Benchmark for CeNiAsO (P4/nmm)

Band gap
- calculated, DFT-r2SCAN: 0.00 eV
- calculated, DFT-HSE06: 0.00 eV
- experiment: 0 eV (a metal, no gap)